Calculated properties

Formula  Symmetry  Case  Functional  Cell volume per atom [A^3/atom]  experimental value
cubic NbMo  Pm-3m, #221  -  SevenNet-0 (machine-learned potential)  17.0  -
rhombohedral Ta5Al2C3  R-3m, #166  (0001) biaxial strain, ε = +2%  r2SCAN meta-GGA  14.0  -
hexagonal NbMo3Se8  P-6m2, #187  -  rev-vdW-DF2  20.8  -
Ti2Ga  P63/mmc  -  MACE-MPA-0 (machine-learned potential)  16.3  volume = 16.15 Å³/atom (diffraction)
monoclinic GaInAsSb  C2/m, #12  -  PW91  24.3  -
beta-Si3N4  P63/m  started as P63/m  vdW-DF  10.9  volume = 10.39 Å³/atom (200 K, diffraction)
cubic Pt2ZnSn  F-43m, #216  pressurized to 4 GPa  PET-OMAD-S (machine-learned potential)  15.8  -
Sr2HfSnO6  I4/m  at 6 GPa  DFT (PBE)  13.3  -
TaNbC2  P-6m2  -  DFT-LDA  11.1  -
rhombohedral ordered Mg0.5Zn0.5O  R-3m, #166  uniaxially strained by +4.5% along [0001]  MACE-MPA-0 (machine-learned potential)  10.2  -
monoclinic Ru2Co4NiPt  P2/m, #10  (010) biaxial strain, ε = +1.5%  MACE-MPA-0 (machine-learned potential)  12.8  -
WMo  Cmmm  +1% biaxial strain in the (010) plane  EAM (force field)  16.0  -
orthorhombic LaAg2  Imma, #74  (010) biaxial strain, ε = +2%  DFT (PBEsol)  23.5  -
tetragonal ordered AgGa1.5Al1.5  P-4m2, #115  -  PET-MAD-S 1.6 (machine-learned potential)  16.5  -
chalcopyrite MgSiN2  I-42d  -1.6% uniaxial strain along [001]  PET-OMAD-S (machine-learned potential)  10.6  -
rhombohedral Y3Ga2N5  R-3m, #166  -  DFT (PBE)  12.8  -
rhombohedral Y2Sc2InN5  R3m, #160  uniaxially strained by -1.5% along [0001]  DFT (PBEsol)  12.6  -
tetragonal Ba2IrO4  I4/mmm, #139  uniaxially strained by +1.5% along [100]  MACE-MPA-0 (machine-learned potential)  16.1  -
TiInP2  P4/mmm  -  DFT (PBEsol)  18.0  -
trigonal Zr2Nb6C3N5  P3m1, #156  (0001) biaxial strain, ε = -3%  DFT (PBE)  11.2  -
baddeleyite-type TiO2  P21/c  at 7.5 GPa  DFT (PBEsol)  9.2  TiO2 (P21/c) at ambient pressure: volume = 8.68 Å³/atom (diffraction)
B2 AuMg  -  -  PET-OMat-S (machine-learned potential)  18.0  volume = 17.31 Å³/atom (diffraction)
trigonal TaTiAl10  P312, #149  -  DFT (PBEsol)  16.0  -
orthorhombic HfTiFe2H2  Amm2, #38  -  DFT (PBE)  10.4  -